Calculated properties

Calculations on hexagonal Pd2Ge with OFR2 yield a formation energy from the elements of -0.52 eV atom⁻¹.

Calculations on RhV in P2/m (+1% (001) biaxial strain) with DFT-r2SCAN yield a lattice parameter along the a axis of 4.529 Å, a b lattice parameter of 2.781 Å, a c-axis length of 6.489 Å, a mass density of 9.426 g/cm³, a mean distance to the closest neighbouring atom of 2.527 Å and a shortest V–X distance (X in the first shell) of 2.482 Å.

Calculations on Sr2In2O5 in P4/mmm with DFT-HSE06 yield an atomic volume of 15.2 Å3/atom. In experiments on Sr2In2O5 (Ima2), the volume is 15.46 Å³/atom (diffraction).

Calculations on Cu2RhPt in Cmmm (same cell size and shape as PtAgCu2) with DFT-HSE06 yield a DOS near E_F (about ±0.2 eV) of 0.527 states/eV per atom, a DOS spin polarization near E_F of -50.19 % and a largest local magnetic moment (spin contribution) of 1.212 Bohr magnetons.

Calculations on NbTiY2Ge2 in P-4m2 with PET-OMat-S (machine-learned potential) yield a polycrystalline shear modulus in the Voigt-Reuss-Hill approximation of 43.42 GPa, a Hill-averaged Young's modulus of 111.5 GPa, a stiffness matrix element C11 of 122.6 GPa, a stiffness matrix element C12 of 88.55 GPa, a stiffness matrix element C13 of 50.65 GPa and a stiffness matrix element C33 of 151.9 GPa.

Calculations on Sc2Rb2F4Br3Cl in I4mm with DFT-PBEsol yield a B_0 of 42 GPa.

Calculations on Zn2Mg3Ag in Amm2 with r2SCAN+D4 (remark: doubtful: it includes the strain energy of another functional's geometry) yield a formation energy from the elements of -0.08 eV atom⁻¹.

Calculations on Sc5Y3N8 in P4mm with DFT-HSE06 yield a mass density of 4.966 g/cm³, a mean distance to the closest neighbouring atom of 2.234 Å, a lattice parameter along the a axis of 4.666 Å, a c-axis length of 9.269 Å and an average distance from the Y site to its 6 nearest neighbors of 2.363 Å.

Calculations on CaLaZnNbO6 in P1 with DFT-PBEsol yield a lowest optical phonon frequency at Γ (imaginary shown as negative) of 42.04 cm-1, an average high-frequency dielectric constant of 5.171 and a directionally averaged long-wavelength refractive index of 2.274.

With HSE06+D3(BJ), we obtain for ThZnBr6 in C2/m a calculated bandgap energy of 3.90 eV.

With evGW0@PBEsol, we obtain for wurtzite indium phosphide (-3% (10-10) biaxial strain) a calculated direct gap E_g,dir of 1.387 eV. When InP (P63mc) is measured, the band gap is 1.42 eV (nanostructure, 300 K, photoluminescence).

With optB86b-vdW, we obtain for Al9NiTi2 in P-1 (remark: doubtful: it includes the strain energy of another functional's geometry) a ΔE_mix vs. C2/m NiAl3 and C2/m TiAl3 of 101.2 meV/atom.